First-principles data

| Formula | Space group | Case | Theory | Remark | Result | experimental value |
|---|---|---|---|---|---|---|
| CoSb2-type IrN₂ | - | - | AM05 | doubtful: it includes the strain energy of another functional's geometry | E_form 0.30 eV/atom | - |
| YPt₂Cu₂ intermetallic | I4/mmm, tetragonal | (100) surface plane, 3.7 Å slab | mTASK | - | work function Φ 3.44 eV | - |
| Sc₆Ag₅Cu intermetallic | Immm, orthorhombic | - | HSE12s | - | near-Fermi-level density of states (DOS, window half-width ≈ 0.4 eV) 0.584 states/eV per atom | - |
| chalcopyrite CuInS₂ | - | - | optPBE-vdW | - | E_form -0.59 eV/atom | formation enthalpy -221.7 kJ/mol |